DFT results

crystal; space group; measured; theory; formation energy [eV/atom]
SrMgTe2; R-3m; -; r²SCAN; -1.47
NaNCO; R3m; formation enthalpy = -405 kJ/mol, or -1.05 eV/atom (298.15 K, critically evaluated thermochemical data); HSE; -0.99